Calculations on Mg3ZnO4 (Pm-3m) (+3.6% shear strain between [001] and [110]) with PBE yield a mean NN distance of 2.137 Å, a smallest first-neighbour distance of magnesium of 2.137 Å and a longest Mg–X distance (X = first-shell neighbor) of 2.137 Å.
With PBEsol, we obtain for WMoCSi (P3m1) (ε_biax = +2% in the (0001) plane, all other strains zero) a mean NN distance of 2.303 Å, a smallest first-neighbour distance of molybdenum of 2.239 Å and a longest Mo–X distance (X = first-shell neighbor) of 2.239 Å.
With GFN1-xTB (tight binding), we obtain for wurtzite AgBr (P63mc) a cell volume per atom of 31.6 Å³ per atom. As measured, AgBr (Fm-3m) has a volume of 24.07 Å³/atom (diffraction).
With PBEsol, we obtain for TaMoIr3Co3 (Amm2) (-0.75% biaxial strain in the (010) plane) a longest Co–X distance (X = first-shell neighbor) of 2.894 Å and a lattice strain perpendicular to the (010) planes of 0.579 %.
Calculations on Sr2SI2 (Ibam) with MACE-MPA-0 (machine-learned potential) yield a lowest Γ-point phonon frequency excluding acoustic modes (imaginary reported as negative) of -26.24 1/cm.
Calculations on LuYAl2O6 (P-3m1) with optB88-vdW yield a cell volume per atom of 11.8 Å³ per atom.
With PBEsol, we obtain for purple plague (AuAl2) (Fm-3m) a cell parameter a of 6.012 Å, a density ρ of 7.668 g/cm³, a mean NN distance of 2.603 Å, a smallest first-neighbour distance of gold of 2.603 Å and a longest Au–X distance (X = first-shell neighbor) of 2.603 Å. Measurements on it find a = 5.99 Å (C1 (fluorite or antifluorite type)) and a density of 7.71 g/cm³ (fcc, X-ray density from lattice constant).
With PBEsol, we obtain for BaSrTi2O6 (Fm-3m) a cell parameter a of 7.885 Å, a density ρ of 5.646 g/cm³, a mean NN distance of 2.135 Å, a smallest first-neighbour distance of strontium of 2.788 Å and a longest Sr–X distance (X = first-shell neighbor) of 2.788 Å.